First-principles data

Cd1 Mg3 O4 (Cm), at 6 GPa by HSE06@PBE => theoretical band gap 2.94 eV
Ga1 In3 S4 (P3m1) by PBE+D3(BJ) (remark: doubtful) => mean electronic relative permittivity 7.113, long-wavelength refractive index (mean over directions) 2.667
demicheleite-(Cl) (BiSCl) (Pnma), at 3 GPa by PBE+D3(BJ) => volume 23.2 Å³ per atom [expt.: BiSCl (Pnma) at ambient pressure: volume = 25.79 Å³/atom (diffraction)]
Al1 B3 N4 (P-6m2), at 2 GPa by PBE+D3(BJ) => lattice constant a 2.699 Å, lattice constant c 12.36 Å, density 2.458 g/cm³, mean distance to the nearest neighbour 1.558 Å, shortest distance from N to its first shell of neighbours 1.558 Å, longest distance from N to its first shell of neighbours 1.558 Å
Ag1 Ga1 S1 Se1, atomically thin sheet, on the lattice of InGaSSe by WC => density of states within about 0.2 eV of the Fermi level 0.730 states/eV per atom
yttrium niobate (YNbO4) (P-4m2), at 5 GPa by DFT-r2SCAN (remark: doubtful) => mean electron mass 0.68 electron masses
As4 Mg1 Si2 Zn1 (I-4), -1.2% uniaxial strain along [110] by PW91 => hole mass (harmonic mean over directions) 0.190 m_e
Fe1 Na2 O3 (Cmc21), +0.5% biaxial strain in the (001) plane by SevenNet-0 (machine-learned potential) => volume 14.7 Å³ per atom
Cd1 Cl2 F2 Na2 (P4/mmm) by PET-MAD-S 1.6+D3(BJ) (machine-learned potential) => lowest optical phonon at the zone centre (negative if imaginary) -122.2 cm⁻¹
H1 Li1 Nb2 O6 (R3), at 3 GPa by DFT-PBEsol (remark: doubtful) => mean electron mass 1.54 electron masses
zeta-niobium pentoxide by DFT-PBE => shortest distance from Nb to its first shell of neighbours 1.806 Å, longest distance from Nb to its first shell of neighbours 2.245 Å
GeSnO4 (C2) by DFT (LDA) => mean electron mass 0.49 electron masses
O6 Sn1 Sr1 Ti2 (P4mm) by DFT-PBE (remark: without LO-TO splitting) => top optical phonon 837 cm⁻¹
Al3 As1 P1 Sb1 (P3m1) by DFT-PBEsol => elastic constant C13 36.48 GPa, elastic constant C33 134.9 GPa, elastic constant C44 31.41 GPa, Poisson's ratio (Hill average) 0.272, Vickers hardness (empirical estimate) 5.494 GPa, longitudinal speed of sound in a polycrystal 5.724 km/s
Ge1 N4 Si2 (P21/m), +1.6% uniaxial strain along [010], other dimensions held by GFN1-xTB (tight binding) => energy relative to the unstrained cell 3.122 meV/atom, uniaxial stress, positive in tension 5.277 GPa
Ir3 Pt1 (Pm-3m), on the lattice of Ni3Pt by MACE-MPA-0 (machine-learned potential) => bulk modulus 902 GPa
chalcopyrite zinc germanium arsenide, +1.5% biaxial strain in the (001) plane by SevenNet-l3i5 (machine-learned potential) => energy relative to the unstrained cell 2.388 meV/atom, mean in-plane stress, positive in tension 1.070 GPa
Al1 N2 Y1 (I41/amd) by RPBE (remark: doubtful: it includes the strain energy of another functional's geometry) => energy of formation -1.01 eV per atom
CdZnO2 (P3m1) by DFT (LDA) => energy of formation -1.46 eV per atom
As1 Ga1 In2 N4 (I-4) by SevenNet-l3i5 (machine-learned potential) => lowest optical phonon at the zone centre (negative if imaginary) 56.66 cm⁻¹
Mg4 O7 Te1 (F-43m) by MACE-MPA-0 (machine-learned potential) => longitudinal speed of sound in a polycrystal 6.812 km/s, transverse speed of sound in a polycrystal 3.413 km/s, elastic Debye temperature 476.8 K
413 MAX phase Ti4AlN3, +1.2% uniaxial strain along [11-20] by GFN1-xTB (tight binding) => volume 10.3 Å³ per atom [expt.: unstrained Ti4AlN3 (P63/mmc): volume = 11.33 Å³/atom (diffraction)]
C1 Si1 Sn2 (R3m) by DFT (LDA) => density of states within about 0.2 eV of the Fermi level 0.205 states/eV per atom, mean Fermi velocity 4.140 10⁵ m/s
zinc-blende AlP (F-43m) by GFN1-xTB (tight binding) => shear modulus (Hill average) 38.02 GPa, Young's modulus (Hill average) 96.62 GPa, elastic constant C11 103.5 GPa, elastic constant C12 53.51 GPa, elastic constant C44 50.39 GPa, Poisson's ratio (Hill average) 0.271